Simulation summary

evGW0@r2SCAN run on rhombohedral IO₃Rb (R3m), in the CsIO₃ lattice finished: computed Eg = 5.81 eV; vs experiment: unstrained IO3Rb (R3m): optical gap 4.0 eV (at an unstated temperature)